Computed values

## B1 strontium monoselenide, +3% biaxial strain in the (001) plane
DFT-PBEsol results
static dielectric constant: 13.1
experiment: unstrained SrSe (Fm-3m): static permittivity = 8.5

## AgCd2CCl (Imma), Ima2 order
DFT-PBE results
calculated band gap: 1.02 eV

## PbCdNa2 (F-43m, #216)
DFT-PBEsol results
formation energy: -0.15 eV/atom

## eta-diiron carbide, -1.5% biaxial strain in the (100) plane
DFT-PBEsol results
volume: 9.1 Å³/atom

## barium ferroniobate (Ba2FeNbO6) (P4/mmm, #123), started as Amm2
DFT-PBEsol results
density of states within about 0.2 eV of the Fermi level: 0.262 states/eV per atom
spin polarisation near the Fermi level: -41.13 %
largest spin moment on one atom: 3.254 μB
energy relative to the P4/mmm structure: 0.00 meV/atom

## ordered Sn0.5Si0.5S0.5Se1.5, two-dimensional structure
DFT (r2SCAN) results
remark: doubtful
ionization energy: 5.86 eV

## corundum-type Ti2O3 (R-3c)
DFT (LDA) results
volume: 10.0 Å³/atom
experiment: volume = 10.44 Å³/atom (diffraction)

## ordered Cd0.5Zn0.5SnO3 (R3, #146), -2.25% biaxial strain in the (10-10) plane
DFT-PBE results
remark: doubtful
hole mass (harmonic mean over directions): 2.672 m_e

## Pt2MoSi3 (Pmc21, #26), -1% biaxial strain in the (001) plane
PET-OMAD-S (machine-learned potential) results
volume: 14.4 Å³/atom
experiment: unstrained Pt2MoSi3 (Pmc21): volume = 14.57 Å³/atom (293 K, diffraction)

## Ga2PN (P-4m2, #115)
r2SCAN+D4 results
volume: 15.2 Å³/atom

## AgNb (P4/mmm, #123)
DFT-PBE results
density of states within about 0.2 eV of the Fermi level: 0.938 states/eV per atom
mean Fermi velocity: 5.419 10⁵ m/s

## AuYO3 (R32, #155), on the lattice of YInO3
hybrid DFT (HSE06) results
calculated band gap: 0.00 eV

## cubic calcium titanium trioxide
DFT (r2SCAN) results
density: 3.949 g/cm³
mean distance to the nearest neighbour: 2.086 Å
lattice constant a: 3.852 Å
mean distance from the Ca site to its 12 nearest neighbours: 2.724 Å
experiment: a = 3.81 Å (E2_1 (perovskite type)); CaTiO3 (Pnma): density = 4.1 g/cm³ (293 K)

## PdSe2 (Pa-3)
DFT-PBE results
Poisson's ratio (Hill average): 0.404
longitudinal speed of sound in a polycrystal: 3.875 km/s
transverse speed of sound in a polycrystal: 1.554 km/s
elastic Debye temperature: 191.4 K

## germanium(II) sulfide (GeS), two-dimensional structure, +1.5% uniaxial strain along a shortest lattice vector, other dimensions held
SevenNet-0 (machine-learned potential) results
remark: without LO-TO splitting
highest zone-center phonon frequency: 231 cm-1

## VBiS4 (P-6m2, #187), spins ferromagnetic
PBE+D3(BJ) results
formation energy: -0.32 eV/atom

## Ge2Al2O5 (P-3m1, #164), on the lattice of Ge2Ga2O5
HSE06@PBE results
calculated band gap: 1.33 eV

## ZrTa5C6 (P-3m1), -1% uniaxial strain along [11-20]
PET-OMat-S (machine-learned potential) results
volume: 11.4 Å³/atom

## TaCuO3 (R-3c, #167)
MACE-MPA-0+D3(BJ) (machine-learned potential) results
bulk modulus: 216 GPa

## ditantalum pentoxide (Ta2O5) (Pmmn, #59)
PBE0 results
calculated band gap: 4.45 eV
experiment: Ta2O5 (phase not stated): band gap = 4.2 eV (300 K)

## Cu4O2SeS (P2, #3), -0.75% biaxial strain in the (001) plane
PBE+D3(BJ)+U results
density of states within about 0.2 eV of the Fermi level: 0.398 states/eV per atom

## TaTi (Cmmm, #65), on the lattice of HfTa
DFT (LDA) results
calculated band gap: 0.00 eV

## Zn3V2O8 (Cmce), +2.4% biaxial strain in the (100) plane
DFT-PBE results
remark: doubtful
mean electron effective mass: 3.65 m_e

## BiGaPt2Mn2 (R3m, #160), spins alternating (0001) planes
DFT-PBE results
density of states within about 0.4 eV of the Fermi level: 0.600 states/eV per atom
spin polarisation near the Fermi level: -14.18 %
largest spin moment on one atom: 3.963 μB
energy relative to the ferromagnetic start: 53.32 meV per Mn atom